Simulation summary

Q: What does EV93 give for a 2D form of PdSnSe4?
A: The CBM depth below vacuum is 4.60 eV.

Task: estimate the HISS result for Br substituting for Te in PdTeI (P42/mmc) (1 in 8) (remark: doubtful: the cells may differ in a second way, such as a distortion that only some of them made, so their differences needn't come from the stated change).
Answer: DOS within ~0.4 eV of E_F 0.236 states/eV per atom

Q: What does r²SCAN give for CsKAg2F6 (I422)?
A: The ΔE_f is -2.08 eV atom⁻¹.

Q: What does vdW-DF3-opt2 give for the ScNbC2(11-20) surface (P63/mmc) (8.0 Å film) (remark: doubtful: it includes the strain energy of another functional's geometry)?
A: The specific surface energy is 3.02 J m-2.

Task: estimate the MACE-MPA-0 (machine-learned potential) result for a Mg_Zr center (site 1 of 4) in Zr5Te6 (P-3m1) (1 in 15).
Answer: substitutional energy 1.16 eV

Q: What does PBEsol give for TaWCo3Ni3 (Amm2)?
A: The cell volume per atom is 11.5 A^3/atom.

Q: What does PET-OMAD-S (machine-learned potential) give for the SrZn3(100) surface (Pmmn) (6.4 Å film)?
A: The specific surface energy is 0.64 J m-2.

Q: What does optPBE-vdW give for Sr4Cr3O10 (I4/mmm) (remark: not the ground state)?
A: The DOS within ~0.4 eV of E_F is 0.464 states/eV per atom, the spin polarisation of the electronic states near the Fermi level is 90.95 % and the largest local magnetic moment (spin contribution) is 1.861 Bohr magnetons.

Q: What does LDA give for a Re_Si center in cubic perovskite SrSiO3 (1 in 8)?
A: The total magnetic moment per cell is 3 Bohr magnetons and the largest local magnetic moment (spin contribution) is 1.242 Bohr magnetons.

Task: estimate the HSE06 result for a neutral Ti_Sb center (next to 3 Ti and 3 Zr) in Zr3TiSb2As2 (P3m1) (32-atom cell).
Answer: DOS within ~0.4 eV of E_F 0.432 states/eV per atom

Task: estimate the HSE06 result for a slab cut parallel to the (10-10) plane of CsMo3Te3 (about 9 Å thick, with Rb for the outermost Cs).
Answer: calculated bandgap energy 0.00 eV

Task: estimate the r²SCAN result for Pd5CuSn2 (Pbam).
Answer: a-axis lattice constant 5.605 angstrom, lattice constant b 11.15 angstrom and cell length c 4.019 angstrom

Q: What does r²SCAN+rVV10 give for the FeTeO3F(001) surface (P21/c) (12.3 Å film) (remark: not the ground state; doubtful: it includes the strain energy of another functional's geometry)?
A: The specific surface energy is 1.45 J m-2.

Q: What does HSE06 give for TaNb5Ru6 (Immm)?
A: The DOS within ~0.4 eV of E_F is 0.517 states/eV per atom.

Task: estimate the r²SCAN result for the (10-10) surface of La2PdAl6 (P-3m1) (15.7 Å film).
Answer: vacuum work function 3.05 eV

Q: What does r²SCAN+SOC give for a neutral V_Cl center (site 2 of 2) in AgCuTl2Cl6 (I4/mmm) (30-atom cell)?
A: The DOS within ~0.4 eV of E_F is 0.294 states/eV per atom.

Q: What does PBEsol give for the DyNi2Si2(100) surface (I4/mmm) (5.9 Å film)?
A: The calculated bandgap energy is 0.00 eV.

Task: estimate the r²SCAN+D3(BJ) result for a 2D form of Sb2SeTe2 (P2/m) (3 layers).
Answer: calculated lowest direct band-gap energy E_dir 0.441 eV
Measurements on bulk Sb2SeTe2 (alloy, R-3m) find a band gap of 0.24 eV (300 K, infrared transmission).

Task: estimate the SOGGA result for a neutral V_Ir center in IrRhNiAl3 (P3m1) (36-atom cell, from the pure elements).
Answer: E_form 1.60 eV

Task: estimate the PBEsol result for KTlCl2 (Fm-3m).
Answer: effective mass of electrons 0.46 m_e

Task: estimate the MACE-MPA-0 (machine-learned potential) result for a neutral V_Se center (next to 2 Ag and 1 Se) in CsAgSe4 (P212121) (24-atom cell, from the pure elements).
Answer: E_form 0.50 eV

Task: estimate the PET-MAD-S 1.6 (machine-learned potential) result for Pt7Au2 (P-31m).
Answer: elastic constant C44 26.86 GPa, Poisson's ratio (Voigt–Reuss–Hill average) 0.416, longitudinal acoustic velocity (polycrystalline average) 3.469 km s⁻¹, aggregate shear-wave velocity V_S 1.316 km s⁻¹ and θ_D from the mean sound velocity 176.9 K

Task: estimate the PET-MAD-S 1.6 (machine-learned potential) result for Cs4H3Br (Pmmm).
Answer: cell volume per atom 38.1 A^3/atom

Task: estimate the EV93 result for a 2D form of MgTeMoO6 (P21212) (2 layers) (remark: doubtful).
Answer: orientationally averaged effective hole mass (harmonic average) 2.904 m_e